Crystal	Symmetry	System	lab value	Theory	Remark	Result
La$_{2}$Zn$_{17}$	R$\bar{3}$m	-	formation enthalpy = -473.2 kJ/mol, or -0.2581 eV/atom (powder, 298 K, solution calorimetry in liquid tin)	hybrid DFT (HSE06)	doubtful: it includes the strain energy of another functional's geometry	formation energy per atom -0.27 eV/atom
BaVAsO$_{6}$	P$\bar{3}$1m	-	-	hybrid DFT (HSE06)	-	relative energy E$_{rel}$ (reference: P312 ordering) -20.47 meV atom⁻¹
Sr3Sb2O8	R-3m	-2% biaxial strain in the (0001) plane	-	GW (G0W0@r²SCAN)	-	calculated energy gap 5.09 eV
Y$_{2}$TaCo$_{2}$	Immm	-	-	PBEsol+DMFT	-	max. long-lived d moment (PM state) 0.140 Bohr magnetons; maximum instantaneous local moment of a d shell 1.436 Bohr magnetons; quasiparticle mass enhancement 1.188
Ta6Pt7	R-3m	-	-	DFT-PBEsol	-	density of states within about 0.4 eV of the Fermi energy 0.772 states/eV per atom; isotropic shear modulus μ (Hill approximation) 83.73 GPa; Young's modulus (Voigt–Reuss–Hill average) 227.6 GPa; elastic stiffness coefficient c$_{11}$ 481.1 GPa; elastic stiffness coefficient c$_{12}$ 192.7 GPa; elastic stiffness coefficient c$_{13}$ 149.6 GPa
K$_{2}$MnBr$_{4}$	I4/mmm	cell parameters taken from Rb$_{2}$MnBr$_{4}$	-	hybrid DFT (HSE06)	-	total magnetic moment per atom 0.71 Bohr magnetons per atom
Sc$_{2}$GaSb	Cmcm	-1.2% uniaxial deformation along [001]	-	HSEsol	-	calculated energy gap 0.00 eV
C$_{4}$H$_{6}$Te$_{4}$	P2$_{1}$/c	-	-	r²SCAN+D3(BJ)	-	mean first-shell distance at the Te site 2.119 Å
LiIr$_{2}$CuO$_{6}$	R3	cell parameters taken from LiIr$_{2}$AgO$_{6}$	-	mBEEF	-	density of states within about 0.2 eV of the Fermi energy 0.632 states/eV per atom
FeCo$_{4}$Ni	P6/mmm	-	-	PET-OMat-S (machine-learned potential)	without LO-TO splitting	highest optical phonon frequency at Γ 293 1/cm
Co$_{3}$RuNi$_{4}$Si$_{4}$	Pm	-	-	DFT (r2SCAN)	-	calculated energy gap 0.00 eV
Zr$_{6}$Al$_{2}$BC	R$\bar{3}$m	-	-	PET-OMat-S (machine-learned potential)	-	formation energy per atom -0.47 eV/atom